When Ba3NF3 (Pm-3m) is calculated with r2SCAN+D3(BJ), the harmonic mean of the directional hole effective masses is 0.474 mₑ.

When RhMnCaP2 (I-4m2) (-1% axial strain in the [100] direction) is calculated with HSE06 hybrid DFT (remark: without LO-TO splitting), the highest optical phonon frequency at Γ is 410 cm-1.

When Zr3Se4Te2 (P-3m1) (constrained to the Sn3Se4Te2 lattice) is calculated with r2SCAN+rVV10 (remark: doubtful: the gap is so narrow that the bands may be crossed or inverted), the calculated bandgap is 0.06 eV.

We ran PET-MAD-S 1.6 (machine-learned potential) on InYAgNaI6 (R3) (+2% biaxial strain parallel to (0001), zero out-of-plane strain) (remark: without LO-TO splitting) and found that its highest optical phonon frequency at Γ is 152 cm-1.

We ran r2SCAN meta-GGA on Pt8Co (I4/mmm) and found that its density is 20.00 g/cm^3, its mean distance to the closest neighbouring atom is 2.717 angstrom, its length of lattice vector a is 8.304 angstrom, its c is 3.900 angstrom and its ⟨dNN⟩ (Pt site, 12-fold coordination) is 2.769 angstrom.

We ran DFT-LDA on Li6PO5I (F-43m) and found that its average volume per atom is 11.1 A^3/atom.

We ran PET-MAD-S 1.6 (machine-learned potential) on Al3GaN3P (Cm) and found that its average volume per atom is 12.8 A^3/atom.

We ran GGA-PBEsol on NiLa (Cmcm) and found that its DOS near EF (about ±0.2 eV) is 0.832 states/eV per atom, its average vF is 3.978 10⁵ m/s, its Drude ħω_p (rms average over x, y and z) is 4.634 eV and its ⟨ρλ⟩ (orientational average) is 11.14 10⁻¹⁶ Ω m².

When Li3Te2 (P4mm) is calculated with HSE06 hybrid DFT, the average volume per atom is 24.0 A^3/atom.

We ran GGA-PBEsol on W2InKO8 (P-3m1) (remark: doubtful) and found that its harmonic mean of the directional hole effective masses is 2.774 mₑ.

We ran mBEEF on HfSiO4 (F-43m) and found that its average volume per atom is 22.5 A^3/atom. When HfSiO4 (I41/amd) is measured, the volume is 10.73 Å³/atom (diffraction).

When InGa6AlN8 (P-42m) is calculated with r2SCAN meta-GGA, the lowest zone-center optical phonon frequency (negative if imaginary) is 128.4 cm-1, the average κL at 300 K is 71.28 W/(m·K), the lattice thermal conductivity perpendicular to the c axis at 300 K is 75.18 W/(m·K), the κL along the c axis at 300 K is 63.50 W/(m·K) and the mean phonon thermal conductivity κph at 300 K, excluding phonon-isotope scattering is 75.20 W/(m·K).

We ran HSE06 hybrid DFT on Sn2Au5 (P4/mmm) (remark: doubtful: it includes the strain energy of another functional's geometry) and found that its E_form is 0.01 eV atom⁻¹.

When Ag2Zr8InMg (I4/mmm) is calculated with r2SCAN-L (remark: doubtful: it includes the strain energy of another functional's geometry), the E_form is -0.11 eV atom⁻¹.

We ran PET-OMAD-S (machine-learned potential) on NbVAs2P2 (Cm) and found that its bulk elastic modulus is 136 GPa.

We ran GGA-PBEsol on AlZnLa (Imm2) (-2% (001) biaxial strain) (remark: without LO-TO splitting) and found that its highest optical phonon frequency at Γ is 283 cm-1.

We ran r2SCAN+D3(BJ) on Zn3MgSe2STe (Pm) and found that its harmonic mean of the directional hole effective masses is 0.305 mₑ.

When CuBaGe (P63/mmc) is calculated with GGA-PBEsol, the DOS near EF (about ±0.2 eV) is 0.735 states/eV per atom, the modulus of rigidity (Hill average) is 20.45 GPa, the E_Hill is 54.28 GPa, the C11 is 84.66 GPa, the C12 is 52.10 GPa and the C13 is 31.00 GPa.

We ran GGA-PBEsol on PdBaTe (P-6m2) and found that its density is 7.289 g/cm^3, its mean distance to the closest neighbouring atom is 2.958 angstrom, its length of lattice vector a is 4.647 angstrom, its c is 4.524 angstrom and its ⟨dNN⟩ (Ba site, 12-fold coordination) is 3.509 angstrom.

We ran MN15-L on δ′-NbN (P63/mmc) (-0.75% axial strain in the [1-100] direction) and found that its DOS near EF (about ±0.2 eV) is 0.183 states/eV per atom and its average vF is 4.678 10⁵ m/s.

We ran GGA-PBEsol on Sn3Pb7 (C2/m) and found that its E_form is -0.01 eV atom⁻¹.

When C2H3AgClN (P21/m) (at 3 GPa) is calculated with TASK, the calculated bandgap is 3.79 eV.

When Ir7Rh2 (P-31m) is calculated with r2SCAN+SOC, the average volume per atom is 14.1 A^3/atom.

When Al2Se5 (I4/m) (+1% (001) biaxial strain) is calculated with PBEsol+D3(BJ)-ATM, the static relative permittivity is 20.0.